C17H13F3O5S (P-1): calculated and measured properties

### Volume
| source | value | notes |
|---|---|---|
| lab | 10.85 Å³/atom | 273 K, diffraction |
| CHGNet 0.3.0+D3(BJ) (machine-learned potential) | 9.806 Å³/atom | calculated |
| rVV10 | 10.09 Å³/atom | calculated |